compound & space group & system & method & remark & result & lab value \\
\hline
Ba2Na3Se2Te2 & I4/mmm, tetragonal & - & PET-OMAD-S (machine-learned potential) & - & formation energy -1.08 eV atom⁻¹ & - \\
TiVSn2S8 (titanium vanadium tin sulfide) & P2/m, monoclinic & - & rev-vdW-DF2 & - & magnetization M 0.05 μ_B/atom & - \\
GaCuS2 (gallium copper sulfide) & R-3m, rhombohedral & - & LDA & - & theoretical smallest valence-to-conduction band gap at the same k-point 1.322 eV & GaCuS2 (chalcopyrite, I-42d): band gap 2.43 eV \\
Zr4MoGe3 (zirconium molybdenum germanide) & I4/mcm, tetragonal & - & r²SCAN & - & density of electronic states g(E) within roughly 0.4 eV on either side of the Fermi level 0.552 states/eV per atom; G_Hill 73.23 GPa; Hill Young's modulus EH 188.6 GPa; elastic stiffness c11 278.3 GPa; elastic stiffness c12 107.6 GPa; elastic stiffness c13 73.11 GPa & - \\
Pt-Cu compound Pt8Cu & I4/mmm, tetragonal & - & HSE06 & - & formation energy -0.09 eV atom⁻¹ & - \\
TiSb3P & Pm & +2% uniaxial strain along [010] & LDA & - & V/N 23.0 A^3/atom & - \\
ordered Cs0.4Na0.2Li0.4Br & P1, triclinic & +3% uniaxial strain along [100], other dimensions held & evGW0@r²SCAN & - & theoretical smallest valence-to-conduction band gap at the same k-point 7.080 eV & - \\
Ti-Pt-In compound Ti6PtIn & Pm-3, cubic & at 3 GPa & rev-vdW-DF2 & - & V/N 16.3 A^3/atom & - \\
N-Nb2O5 & - & -3.6% biaxial strain in the (001) plane & r²SCAN+D3(BJ)-ATM & doubtful: the cell isn't fully relaxed & strain energy per atom 43.47 meV atom⁻¹; mean in-plane stress σ∥ (positive = tensile) -13.64 GPa & - \\
CoP2O6 & P-31m, trigonal & - & HSE06 & not the ground state & magnetization M 0.33 μ_B/atom & - \\
CrPd9Ag2 & P4/mmm & no spin & GGA-PBEsol & - & density of electronic states g(E) within roughly 0.4 eV on either side of the Fermi level 1.275 states/eV per atom; ΔE vs. ferromagnetic start 498.7 meV per Cr atom & - \\
V-Ru-Fe compound VRuFe2 & P4/mmm, tetragonal & - & GGA-PBEsol & - & longitudinal wave velocity of the polycrystalline aggregate 6.591 km s⁻¹; shear sound speed (polycrystalline) 3.578 km s⁻¹; θD^el 523.9 K & - \\
Pb2NiWO6 (lead nickel tungsten oxide) & C2/m, monoclinic & - & r²SCAN & - & magnetization M 0.20 μ_B/atom & - \\
CsGeSb & P63mc & - & r²SCAN & - & K0 27 GPa & - \\
Co-Ag-Ni compound CoAgNi5 & R3m, rhombohedral & - & SevenNet-0 (machine-learned potential) & - & G_Hill 55.79 GPa; Hill Young's modulus EH 150.4 GPa; elastic stiffness c11 272.0 GPa; elastic stiffness c12 141.3 GPa; elastic stiffness c13 91.80 GPa; elastic stiffness c33 291.1 GPa & - \\
TiPtSi (titanium platinum silicide) & P6_3mc, hexagonal & - & rev-vdW-DF2 & - & density of electronic states g(E) within roughly 0.2 eV on either side of the Fermi level 0.344 states/eV per atom & - \\